Calculated properties

With HSE, we obtain for the neutral Al vacancy in BaCaCuAl [#160] (28-atom cell, from the pure elements) (remark: doubtful: it includes the strain energy of another functional's geometry) a defect formation energy of 0.91 eV.
Calculations on an Al4Si(101) slab [#87] (13.5 Å film) with HSE yield a calculated band gap of 0.00 eV.
With r²SCAN, we obtain for Ru4Ta3NbC6 [#1] a density of states within about 0.4 eV of the Fermi level of 0.370 states/eV per atom and an energy of mixing from Ru2Ta2C3 and Ru2Nb2C3 in the C2/m structure of -0.507 meV/atom.
Calculations on the (100) surface of ScNiSi3 [Cmmm] (5.7 Å film) with r²SCAN yield a density of states within about 0.2 eV of the Fermi level of 0.458 states/eV per atom.
With OFR2, we obtain for the neutral In vacancy in Ti3InN2 [#194] (48-atom cell, from the pure elements) (remark: doubtful: it includes the strain energy of another functional's geometry) a defect formation energy of 2.06 eV.
Calculations on Pd3In2Sb [#63] with PET-OMat-S (machine-learned potential) yield a volume of 20.9 Å³/atom.
Calculations on a BiGaO3(11-20) slab [#148] (7.8 Å film) with HISS yield an electron affinity of 2.90 eV.
With GGA-PBEsol, we obtain for Ag substituting for Au (next to 5 Au and 6 Cu) in Au6Cu5 [Immm] (1 in 18) a density of states within about 0.4 eV of the Fermi level of 0.284 states/eV per atom.
With SG4, we obtain for ZrTi2Si2 [#127] a volume of 15.9 Å³/atom.
With r²SCAN, we obtain for a WN2(11-20) slab [#181] (12.6 Å film) a work function of 5.31 eV.
As measured, CaMoO4 (I41/a) has a band gap of 4.76 eV (single crystal, optical absorption edge). Calculations on scheelite-type CaMoO4 with EV93 yield a calculated widest gap near the Fermi level of 3.701 eV and a calculated gap between filled and empty levels of 3.701 eV.
With r2SCAN+SOC, we obtain for the (110) surface of LaHfRh2 [P4/mmm] (4.6 Å film) (remark: doubtful) a density of states within about 0.2 eV of the Fermi level of 0.644 states/eV per atom.